Calculated properties

Compound, Space group, Case, Method, Result, lab value
CrLaGe3, P6_3/mmc, -3% (0001) biaxial strain, PW91, net magnetic moment 0.27 μB/atom, "unstrained CrLaGe3 (hexagonal, P63/mmc): saturation moment per atom 0.25 μB"
YPbPI2, P-6m2, -, r2SCAN+rVV10, computed band gap 0.90 eV, -